Calculated properties

Crystal  Symmetry  Case  expt.  Functional  Remark  Result
WCo7  Fm-3m  +1% (001) biaxial strain  -  PET-OMat-S (machine-learned potential)  -  energy relative to the unstrained structure 1.751 meV/atom; avg. in-plane stress (+ = tension) 2.399 GPa
CoIr5Si3  I-4m2  -  -  PBEsol+SOC  doubtful  maximum atom-resolved spin moment 0.235 Bohr magnetons
MnRu4Pb3  I4/mmm  -  -  MACE-MPA-0 (machine-learned potential)  -  VRH shear modulus G 56.22 GPa; Young's modulus E in the Hill approximation 151.2 GPa; frequency of the highest optical mode at Γ in the computed cell 179.8 cm^-1; Poisson's ratio (Hill) 0.345; aggregate compressional wave velocity VP 4.269 km/s; S-wave velocity of the polycrystalline material 2.079 km/s
RbLiSnF6  P312  -  -  DFT-HSE06  -  calculated energy gap 7.9 eV
ordered Ga0.25Al0.75Sb0.25P0.25As0.5  Amm2  -  -  DFT-HSE06  -  volume 24 Å^3/atom
ordered TiWS0.5Se3.5  P3m1  -  -  r2SCAN+D3(BJ)  -  ΔHf -0.9 eV atom⁻¹
Fe6IrPdAl8  I4/mmm  -  -  DFT-PBEsol  -  volume 12 Å^3/atom
AgCdAlTe3  Cm  (001) in-plane biaxial strain of +1.6%, no out-of-plane cell relaxation  -  evGW@r2SCAN  -  calculated energy gap 1.5 eV
Na3Sc3Ga2N6  P-6  +1.6% (0001) biaxial strain  -  DFT-r2SCAN  -  volume 14 Å^3/atom
C14H14N4O4  P-1  +4.5% (100) biaxial strain  -  HSE06+D3  -  unit-cell edge length a 4.458 Å; lattice parameter b 9.139 Å; lattice constant c 9.356 Å; mass density 1.425 g/cc; average nearest-neighbor distance 1.134 Å; smallest first-neighbour distance of nitrogen 1.246 Å
TiNb4C4  I4/m  -1% uniaxial deformation along [110]  -  DFT-HSE06  -  calculated energy gap 0.0 eV
ordered CoAl0.5In0.5  P-3m1  -  -  DFT-r2SCAN  doubtful: the cells may be in different spin or electronic states, so their differences needn't come from the stated change  total magnetic moment per atom 0.2 μB/atom
Ta4ReWMnCr  Pmm2  -  -  DFT-PBEsol  -  DOS near EF (about ±0.4 eV) 0.589 states/eV per atom
Al3B4P5As2  Imm2  +1.5% (010) biaxial strain  -  DFT-HSE06  -  calculated energy gap 0.8 eV
ordered CdSnS0.5Te1.5  P4/mmm  -  -  SCAN  -  ΔHf -0.3 eV atom⁻¹
Ba2LaNbO6  C2/m  -  -  HSE06+BSE  doubtful  Eb^exc of the direct-exciton ground state 0.628 eV; index of refraction n at a wavelength of 589 nm accounting for electron-hole attraction 2.232
ZrTeS4  P2/m  -  -  r2SCAN+rVV10  -  calculated lowest direct bandgap 1.235 eV
Pt2In3  P-3m1  -1% uniaxial strain along [11-20]  -  SOGGA  -  DOS near EF (about ±0.2 eV) 0.249 states/eV per atom
LaCuOTe (lanthanum copper oxytelluride)  P4/nmm  -  band gap 2.4 eV (indirect)  GW (G0W0 from HSE06)  -  calculated energy gap 2.5 eV
PdSiSe3  C2/m  -2% uniaxial deformation along [100]  -  rev-vdW-DF2  -  volume 24 Å^3/atom
RhCo3Ag3Cu  P-4m2  -1.5% (110) biaxial strain  -  DFT-PBEsol  -  total magnetic moment per atom 0.7 μB/atom
post-perovskite CaPtO3  -  -  -  TASK  -  CBM effective mass 1.18 m_0
V10Si6C  P-31m  fixed Mo10Si6C cell  -  DFT-r2SCAN  -  DOS near EF (about ±0.4 eV) 0.785 states/eV per atom
HfBi  P213  -  -  DFT-r2SCAN  without LO-TO splitting  highest-frequency Γ mode without LO–TO splitting 155 cm^-1
Ag2CaSiS4  Pmn21  -1.5% (001) biaxial strain  -  DFT-r2SCAN  -  strong-absorption onset (α = 10 μm⁻¹) 3.499 eV; spectral reflectance at 589 nm 18.44 %; refractive index at 589 nm 2.505; optical constant k at λ = 589 nm 0.000; refractive index at 193 nm 2.089; optical constant k at λ = 193 nm 1.394
Ba2Cu2BiSb  P-4m2  -  -  DFT-PBEsol  -  volume 29 Å^3/atom
MgLa3Ce3Sn  P-4m2  +1% (110) biaxial strain  -  DFT-PBEsol  -  DOS near EF (about ±0.2 eV) 2.885 states/eV per atom; DOS spin polarization near EF 40.46 %; maximum atom-resolved spin moment 0.820 Bohr magnetons; energy relative to the unstrained structure 1.448 meV/atom; avg. in-plane stress (+ = tension) 0.856 GPa
CaTl2Se2O8  R-3m  -  -  DFT-HSE06  doubtful: two programs disagree under PBEsol  CBM effective mass 1.12 m_0
MgMn4S3Se2  R3m  -  -  DFT (LDA)  not the ground state  total magnetic moment per atom 2.0 μB/atom
CuSbN2  I-42d  -  -  vdW-DF2  -  volume 15 Å^3/atom
rock-salt mercury(II) oxide  -  at 4 GPa  HgO (Imm2) at ambient pressure: volume 16.13 Å³/atom (diffraction)  MACE-MPA-0 (machine-learned potential)  -  volume 15 Å^3/atom
Sb2TeSeS  C2/m  -  -  HSE06+D3(BJ)  -  calculated energy gap 0.2 eV